When a Sn_As center in BaPtAs2O8 in No. 12 (1 in 6) is calculated with r2SCAN+D3(BJ)-ATM, the net spin moment of the cell is 1 μB and the largest spin moment on one atom is 0.338 μB. We ran HSE06 on MgLa2SnO6 in R-3 and found that its calculated widest gap near the Fermi level is 5.980 eV and its calculated gap between filled and empty levels is 5.980 eV. When the (001) surface of CaNi4Si6 in I-42m (4.2 Å film) is calculated with r2SCAN, the work function is 4.9 eV. We ran HSE06 on a neutral Mo_W center in ordered W0.5Mo0.5Si in No. 99 (32-atom cell) and found that its density of states within about 0.4 eV of the Fermi level is 0.260 states/eV per atom. We ran LDA on Ge5Te6(110) surface in No. 12 (5.8 Å film) (remark: doubtful: the cells may differ in a second way, such as a distortion that only some of them made, so their differences needn't come from the stated change) and found that its work function is 4.8 eV. When ordered K2.5Li0.5Sb in No. 166 is calculated with PBEsol, the mean electron effective mass is 0.13 electron masses. We ran r2SCAN on SrScPt2Ga2(10-10) surface in No. 164 (11.4 Å film) and found that its density of states within about 0.2 eV of the Fermi level is 0.643 states/eV per atom. We ran r2SCAN on Ta substituting for V (site 2 of 4) in Nb3V8Al in P3m1 (1 in 24) and found that its lattice constant a is 5.026 Å, its lattice constant c is 8.222 Å, its mean distance from the doped site to its 6 nearest neighbours is 2.596 Å and its change in volume per atom is 0.988 %. When ordered CuIn0.5Al0.5Te2(100) surface in No. 82 (12.2 Å film) is calculated with PBEsol, the electron affinity is 3.8 eV. When Hf2N2O(010) surface in No. 11 (6.8 Å film) is calculated with HISS, the ionization potential is 5.3 eV. When a (110)-oriented film of Y3Pt2Ni (about 12 Å thick ({110} on the underlying cubic axes), with Au for the outermost Pt) is calculated with HSE06, the calculated band gap is 0.0 eV. When a neutral O_i center in TiTa5C3 in No. 146 (36-atom cell) is calculated with TM, the density of states within about 0.4 eV of the Fermi level is 0.388 states/eV per atom. We ran BEEF-vdW on Ta2Nb2CrN5(110) surface in No. 107 (6.5 Å film) (remark: not the ground state; doubtful: it includes the strain energy of another functional's geometry) and found that its surface energy is 1.3 J/m². We ran r2SCAN on Hf3InN2 in No. 194 and found that its density of states within about 0.4 eV of the Fermi level is 0.412 states/eV per atom. We ran PBEsol on an Y_Sc center in UScS3 in No. 63 (1 in 6) and found that its lattice constant a is 3.637 Å, its lattice constant b is 12.10 Å, its lattice constant c is 9.170 Å, its mean distance from the doped site to its 6 nearest neighbours is 2.644 Å and its change in volume per atom is 2.629 %. We ran mTASK on a Hg_Ga center in ordered In0.75Ga0.25Te in No. 65 (1 in 4) and found that its density of states within about 0.4 eV of the Fermi level is 0.365 states/eV per atom. When ordered Cs0.5K0.5PbBr3 in No. 38 is calculated with r2SCAN+D3(BJ), the mean electron effective mass is 0.61 electron masses. When InVO4 in No. 63 is calculated with PBEsol+DMFT, the largest lasting moment of a d shell in the paramagnet is 0.000 μB and the largest instantaneous moment of a d shell is 1.478 μB. When the (10-10) surface of Ti2Sn in P63/mmc (8.1 Å film) is calculated with PBEsol, the surface energy is 1.9 J/m². When TeO3 in No. 167 is calculated with GW (G0W0 from r2SCAN), the calculated widest gap near the Fermi level is 3.357 eV and the calculated gap between filled and empty levels is 3.357 eV. In the lab, it shows a band gap of 3.25 eV (VF3-type rhombohedral (phase I, beta-TeO3), powder). When a neutral V_Cd center in Mg3Cd2ZnTe6 in No. 115 (48-atom cell) is calculated with r2SCAN (remark: doubtful), the calculated widest gap near the Fermi level is 1.851 eV. We ran TASK on TaCo2NiSi5 in No. 156 and found that its density of states within about 0.2 eV of the Fermi level is 0.179 states/eV per atom. When a P_Mo center in 2H-MoTe2 in No. 194 (1 in 8) is calculated with rev-vdW-DF2, the lattice constant a is 3.572 Å, the lattice constant c is 13.91 Å, the mean distance from the doped site to its 6 nearest neighbours is 2.642 Å and the change in volume per atom is 1.013 %. We ran optPBE-vdW on Y6SnP2S3 in No. 2 and found that its density of states within about 0.4 eV of the Fermi level is 0.314 states/eV per atom.